{"compound": "InAlBSb3", "space_group": "Cm", "method": "r2SCAN meta-GGA", "remark": "doubtful: the gap is so narrow that the bands may be crossed or inverted", "calculated VBM–CBM gap [eV]": 0.05}
{"compound": "ordered AlAs0.75Sb0.25", "space_group": "Pmm2", "system": "under biaxial strain of +1% in the (001) plane", "method": "r²SCAN+rVV10", "calculated VBM–CBM gap [eV]": 1.12}
{"compound": "CsKO2Cl", "space_group": "Cm", "system": "on the lattice of CsRbO2Cl", "method": "LAK", "calculated VBM–CBM gap [eV]": 0.00}
{"compound": "HgZnS2", "space_group": "Cm", "method": "DD-RSH-CAM", "calculated VBM–CBM gap [eV]": 1.93}
{"compound": "copper(II) metasilicate", "space_group": "Pmma", "system": "+1.5% [010] uniaxial strain", "method": "rev-vdW-DF2+U", "remark": "not the ground state", "calculated VBM–CBM gap [eV]": 1.93, "measured": "unstrained CuSiO3 (dehydrated dioptase, R-3): band gap = 3.52 eV (powder, 300 K, UV-VIS reflectance)"}
{"compound": "Mg2ZrGeN4", "space_group": "Pmn21", "method": "HSE12s", "calculated VBM–CBM gap [eV]": 4.30}
{"compound": "copper trifluoride", "space_group": "R-3c", "method": "HSE06 hybrid DFT", "remark": "doubtful", "calculated VBM–CBM gap [eV]": 0.00}
{"compound": "Mg2BN2Br", "space_group": "C2/c", "system": "pressure: 4 GPa", "method": "B3LYP", "calculated VBM–CBM gap [eV]": 5.29}
{"compound": "SrCaRu2Si2", "space_group": "P4mm", "method": "HSE06 hybrid DFT", "calculated VBM–CBM gap [eV]": 0.00}
{"compound": "TaNbAgNi", "space_group": "P4mm", "method": "DFT-LDA", "calculated VBM–CBM gap [eV]": 0.00}
{"compound": "MgCu2SbS4", "space_group": "I-42m", "method": "DFT (PBEsol)", "calculated VBM–CBM gap [eV]": 0.00}
{"compound": "3R-tungsten(IV) sulfide", "space_group": "R3m", "method": "DFT-LDA", "calculated VBM–CBM gap [eV]": 0.85, "measured": "optical gap = 2.07 eV (3R)"}